Simulation summary

[HSE06] orthorhombic Sr2Ca(SO4)F4 [Pmma]: formation energy from the elements = -3.16 eV per atom
[r2SCAN+U] WTeO6 [P2/c]: formation energy from the elements = -1.61 eV per atom
[PBEsol] La5RhTe4 [P4/nmm]: formation energy from the elements = -1.36 eV per atom
[HSE06] monoclinic Zr2SnO5 [C2/c]: formation energy from the elements = -2.98 eV per atom
[r2SCAN+rVV10] orthorhombic Sr3CaSe4 [Cmmm]: formation energy from the elements = -2.36 eV per atom
[HSE06] Er2Ti2O7 [Fd-3m]: formation energy from the elements = -3.52 eV per atom
[r2SCAN+rVV10] orthorhombic Cs2HfO3 [Cmcm]: formation energy from the elements = -2.65 eV per atom
[r2SCAN+U] triclinic KFe4Si3O12 [P-1]: formation energy from the elements = -2.36 eV per atom
[r2SCAN] rhombohedral H2Si4C4O [R-3m]: formation energy from the elements = -0.62 eV per atom
[r2SCAN+rVV10] trigonal InAl2Sb3 [P3m1]: formation energy from the elements = -0.21 eV per atom
[r2SCAN] tetragonal Hf5Pb2H4 [I4/mmm]: formation energy from the elements = -0.30 eV per atom
[r2SCAN] cubic TiPd12 [Im-3]: formation energy from the elements = -0.15 eV per atom
[r2SCAN] NiP2 [Pnnm]: formation energy from the elements = -0.44 eV per atom [lab value: NiP2 (C2/c): formation enthalpy = -40 kcal/mol (298 K)]
[r2SCAN] Co2FeSi [Cmcm]: formation energy from the elements = -0.37 eV per atom [lab value: Co2FeSi (Fm-3m): formation enthalpy = -154 kJ/mol (powder, 298 K, high-temperature direct synthesis calorimetry)]
[r2SCAN] tetragonal CaBe2Ge2 [I4/mmm], spin polarisation off: formation energy from the elements = -0.29 eV per atom
[r2SCAN+rVV10] tetragonal NaTl4In5Se10 [I4/m]: formation energy from the elements = -0.72 eV per atom
[r2SCAN] BeB2N2 [R-3m]: formation energy from the elements = -0.62 eV per atom
[r2SCAN] Ca2PtGa3 [Cm]: formation energy from the elements = -0.79 eV per atom
[r2SCAN] ScCu2Si2 [I4/mmm]: formation energy from the elements = -0.53 eV per atom
[r2SCAN+rVV10] orthorhombic SrCu2TiS4 [Ama2]: formation energy from the elements = -1.28 eV per atom
[r2SCAN+rVV10] trigonal Ba2Pd [P-3m1]: formation energy from the elements = -0.41 eV per atom
[r2SCAN] hexagonal Sc2Ni9Ir [P-6m2]: formation energy from the elements = -0.26 eV per atom
[r2SCAN] LuSiO3 [P41212]: formation energy from the elements = -3.24 eV per atom
[r2SCAN+rVV10] Pt3Bi4Te2 [P31m]: formation energy from the elements = -0.31 eV per atom